{"compound": "orthorhombic TiW₆", "space_group": "Fmmm, #69", "system": "+2.4% biaxial strain parallel to (001)", "method": "PET-OMAD-S (machine-learned potential)", "volume [A^3/atom]": 16.1}
{"compound": "M'-yttrium tantalate", "space_group": "P2/c, #13", "system": "+1% biaxial strain parallel to (010)", "method": "PET-OMat-S (machine-learned potential)", "volume [A^3/atom]": 12.7, "lab value": "unstrained YTaO4 (P2/c): volume = 12.25 Å³/atom (diffraction)"}
{"compound": "trigonal ordered HgSe₀.₅Te₀.₅", "space_group": "P3m1, #156", "method": "GGA-PBEsol", "volume [A^3/atom]": 31.8}
{"compound": "CoPdGe2", "space_group": "Pmn21", "system": "+3% uniaxial strain along [100]", "method": "PW91", "volume [A^3/atom]": 15.1}
{"compound": "Cr5FeSe3Te3", "space_group": "P3m1", "system": "-0.5% biaxial strain in the (0001) plane", "method": "GGA-PBEsol", "volume [A^3/atom]": 18.3}
{"compound": "orthorhombic ordered W₀.₅Mo₀.₅N", "space_group": "Pmm2, #25", "system": "-0.5% biaxial strain parallel to (010)", "method": "PET-OMAD-S (machine-learned potential)", "volume [A^3/atom]": 10.0}
{"compound": "Sr2ZrSnO6", "space_group": "P4/mmm", "system": "at 8 GPa", "method": "r²SCAN", "volume [A^3/atom]": 13.3}
{"compound": "SiGe", "space_group": "P3m1", "method": "r2SCAN+rVV10", "volume [A^3/atom]": 21.2}
{"compound": "η2-AlCu", "space_group": "C2/m, #12", "system": "+1.6% biaxial strain parallel to (100)", "method": "EAM (force field)", "volume [A^3/atom]": 13.6, "lab value": "unstrained AlCu (C2/m): volume = 14.03 Å³/atom (diffraction)"}
{"compound": "beta-tin", "space_group": "I4₁/amd, #141", "method": "GGA-PBE", "volume [A^3/atom]": 28.4, "lab value": "volume = 27.05 Å³/atom (diffraction)"}
{"compound": "beta-K2SO4-type barium orthosilicate", "method": "rigid-ion Morse (force field)", "volume [A^3/atom]": 16.5, "lab value": "volume = 15.84 Å³/atom (diffraction)"}
{"compound": "L12 TaIr3", "space_group": "Pm-3m", "method": "r²SCAN", "volume [A^3/atom]": 14.9, "lab value": "volume = 14.67 Å³/atom (diffraction)"}
{"compound": "CuPt-ordered InP₀.₅As₀.₅", "space_group": "R3m, #160", "system": "ε_[0001] = +1%, uniaxial", "method": "PET-MAD-S 1.6+D3(BJ) (machine-learned potential)", "volume [A^3/atom]": 26.8}
{"compound": "orthorhombic ordered SnS₀.₅Se₀.₅", "space_group": "Pmn2₁, #31", "method": "rev-vdW-DF2", "volume [A^3/atom]": 26.0}
{"compound": "NbW3Se6Te2", "space_group": "Pm", "system": "+1.6% uniaxial strain along [010]", "method": "PBE+D3(BJ)", "volume [A^3/atom]": 21.5}
{"compound": "tetragonal magnesia", "space_group": "P4₂/mnm, #136", "system": "ε_[001] = +2%, uniaxial", "method": "rigid-ion Morse (force field)", "volume [A^3/atom]": 12.6, "lab value": "unstrained MgO (Fm-3m): volume = 9.34 Å³/atom (296 K, diffraction)"}
{"compound": "tetragonal Pt₅InAs", "space_group": "P4/mmm, #123", "method": "GGA-PBE", "volume [A^3/atom]": 16.8}
{"compound": "TiSi2O6", "space_group": "C222", "system": "+1% biaxial strain in the (001) plane", "method": "GGA-PBE", "volume [A^3/atom]": 16.1}
{"compound": "LiHS", "space_group": "Pcca", "method": "r²SCAN", "volume [A^3/atom]": 15.6, "lab value": "LiHS (Ama2): volume = 15.90 Å³/atom (diffraction)"}
{"compound": "trigonal SnGe₄Si", "space_group": "P3m1, #156", "system": "-1.5% biaxial strain parallel to (112̄0)", "method": "GGA-PBE", "volume [A^3/atom]": 24.7}
{"compound": "tetragonal VTaO₄", "space_group": "I4̄m2, #119", "method": "MACE-MPA-0 (machine-learned potential)", "volume [A^3/atom]": 12.9}
{"compound": "tetragonal Li₄CaN₂", "space_group": "I4₁/amd, #141", "method": "PBE+D3(BJ)", "volume [A^3/atom]": 12.7}
{"compound": "Mn2SeTe", "space_group": "P2/m", "system": "+1.5% uniaxial strain along [001]", "method": "PET-OMat-S (machine-learned potential)", "volume [A^3/atom]": 22.5}
{"compound": "hexagonal ScGa₃C₃", "space_group": "P6̄m2, #187", "method": "PET-OMat-S (machine-learned potential)", "volume [A^3/atom]": 14.3}
{"compound": "tetragonal ordered GaP₀.₂As₀.₈", "space_group": "I4̄m2, #119", "method": "GFN1-xTB (tight binding)", "volume [A^3/atom]": 23.7}
{"compound": "Sr2ZrHfO6", "space_group": "P4mm", "method": "GGA-PBEsol", "volume [A^3/atom]": 14.0}
{"compound": "orthorhombic W₄PtSi₇", "space_group": "Amm2, #38", "system": "under 4 GPa pressure", "method": "r²SCAN", "volume [A^3/atom]": 13.6}
{"compound": "cubic ordered Al₀.₇₅Ga₀.₂₅Sb", "space_group": "P4̄3m, #215", "system": "-2% biaxial strain parallel to (001)", "method": "GGA-PBE", "volume [A^3/atom]": 29.7}
{"compound": "gallium(III) arsenide", "method": "RPBE", "volume [A^3/atom]": 25.1, "lab value": "volume = 22.59 Å³/atom (diffraction)"}
{"compound": "monoclinic HfSn₃O₈", "space_group": "P2/m, #10", "system": "+1.2% biaxial strain parallel to (001)", "method": "GGA-PBEsol", "volume [A^3/atom]": 12.4}
{"compound": "cubic Sr₂ZrGeO₆", "space_group": "Fm3̄m, #225", "method": "MACE-MPA-0 (machine-learned potential)", "volume [A^3/atom]": 12.9}
{"compound": "monoclinic TiWAl₆", "space_group": "C2/m, #12", "method": "r²SCAN", "volume [A^3/atom]": 15.1}